Computed values

crystal; symmetry; case; method; remark; result; measured
Sc5Sb3S; P63/mcm; -; PBEsol; -; volume 20.6 Å³ per atom; -
FeMn2TiO6; R3; -; PBEsol; -; "density of states within about 0.2 eV of the Fermi level 0.507 states/eV per atom; spin polarisation near the Fermi level -76.88 %; largest spin moment on one atom 3.771 μB; Poisson's ratio (Hill average) 0.335; longitudinal speed of sound in a polycrystal 7.092 km/s; transverse speed of sound in a polycrystal 3.534 km/s"; -
Cd5Hg3S8; P3m1; P3m1 atomic arrangement with 38% mixed pairs; PBEsol; -; "onset of strong absorption (10 per μm) 2.250 eV; reflectance at 589 nm 22.97 %; refractive index at 589 nm 2.762; extinction coefficient at 589 nm 0.437; refractive index at 193 nm 2.559; extinction coefficient at 193 nm 1.885"; -
hexagonal strontium nickelate; P63/mmc; -3% uniaxial deformation along [1-100]; r2SCAN; -; volume 11.7 Å³ per atom; -
SrSi2-type barium disilicide; -; P = 1.5 GPa; PBEsol; -; volume 24.2 Å³ per atom; BaSi2 (P-3m1) at ambient pressure: volume = 25.20 Å³/atom (diffraction)
Ba2ScAuSe6; Fm-3m; -; r2SCAN; -; energy of formation -1.22 eV per atom; -
Ca3SeTe2; P-3m1; same cell size and shape as Ca3STe2; SevenNet-0 (machine-learned potential); -; bulk modulus 47 GPa; -
CdZrN2; P3m1; same cell size and shape as ZnZrN2; PBEsol; -; mean electron mass 0.42 electron masses; -
Au2InSn; R3m; -; PBEsol; -; volume 22.5 Å³ per atom; -
Ta2RuAl3; P63/mmc; -; HSE06; doubtful: it includes the strain energy of another functional's geometry; energy of formation -0.54 eV per atom; -
WMo5N3; P3m1; +2% equibiaxial strain in (0001); r2SCAN+SOC; -; "density of states within about 0.2 eV of the Fermi level 0.576 states/eV per atom; energy relative to the unstrained cell 16.32 meV/atom; mean in-plane stress, positive in tension 10.29 GPa"; -
Mg3Zn3S5Se; P1; +2.4% uniaxial deformation along [100]; HSE06; -; calculated band gap 3.62 eV; -
corundum-type V2O3; R-3c; -1% biaxial strain in the (11-20) plane; MACE-MPA-0 (machine-learned potential); -; volume 10.6 Å³ per atom; unstrained V2O3 (R-3c): volume = 9.86 Å³/atom (diffraction)
Pb5Se2S2Te; Immm; -; PET-OMat-S (machine-learned potential); without LO-TO splitting; top optical phonon 195 cm⁻¹; -
ZrSnPtSe6; P3m1; +2% equibiaxial strain in (0001); r2SCAN+D3(BJ); -; volume 24.8 Å³ per atom; -
Lu6PdIn2; P-62m; -; r2SCAN-L; doubtful: it includes the strain energy of another functional's geometry; energy of formation -0.43 eV per atom; -
NiAs-type aluminum arsenide; -; +2% equibiaxial strain in (0001); PBEsol; -; volume 18.5 Å³ per atom; unstrained AlAs (F-43m): volume = 22.67 Å³/atom (diffraction)
Ga2PAs; Cm; +3% equibiaxial strain in (010), other strain components zero; PBEsol; -; "energy relative to the unstrained cell 21.17 meV/atom; mean in-plane stress, positive in tension 4.959 GPa"; -
YRhP; I41md; -; HSE12s; -; density of states within about 0.2 eV of the Fermi level 0.351 states/eV per atom; -
SrTiSb2; R-3m; -; r2SCAN; -; "lattice constant a 4.191 Å; lattice constant c 22.44 Å; density 5.531 g/cm³; mean distance to the nearest neighbour 2.960 Å"; -
Cu2SiSe3; Cm; Imm2 ordered phase; LC-ωPBE; doubtful: it includes the strain energy of another functional's geometry; energy relative to the Cc order 14.35 meV/atom; -
Mg3Al2P4; C2/c; P = 6 GPa; r2SCAN; -; hole mass (harmonic mean over directions) 0.477 m_e; -
thortveitite-type In2Ge2O7; C2/m; -; r2SCAN; -; volume 13.0 Å³ per atom; volume = 12.54 Å³/atom (diffraction)
TaNb2Mo8; C2/m; +1% equibiaxial strain in (001); HISS+SOC; -; density of states within about 0.4 eV of the Fermi level 0.379 states/eV per atom; -
SrTlO6Br; P312; -; PBEsol; -; bulk modulus 83 GPa; -
CuPtNi2Al2; Amm2; -; EAM (force field); -; volume 13.2 Å³ per atom; -
MgAg2ZrSe4; I-4; +3.6% equibiaxial strain in (001); PBEsol; -; volume 26.8 Å³ per atom; -
CdGeO3 (cadmium metagermanate); R-3c; -; r2SCAN; -; "density 7.459 g/cm³; mean distance to the nearest neighbour 1.972 Å; lattice constant a 5.273 Å; lattice constant c 12.93 Å; mean distance from the Cd site to its 3 nearest neighbours 2.205 Å"; CdGeO3 (diopside type, C2/c): density = 5.7 g/cm³ (direct density measurement)
Fe5CoNi2; I4/mmm; -2% equibiaxial strain in (001); MEAM (force field); -; "energy relative to the unstrained cell 6.721 meV/atom; mean in-plane stress, positive in tension -5.027 GPa"; -
Gd2CuO4; I4/mmm; -; PBEsol+DMFT; -; "largest lasting moment of a d shell in the paramagnet 0.203 μB; largest instantaneous moment of a d shell 0.783 μB; mass enhancement of the quasiparticles 1.872"; -
Au2CoSn; Fm-3m; -; HSEsol; "not the ground state; doubtful"; net moment 0.54 μB per atom; -
SnSeO; P31; +1% equibiaxial strain in (0001); PBEsol; -; calculated band gap 1.02 eV; -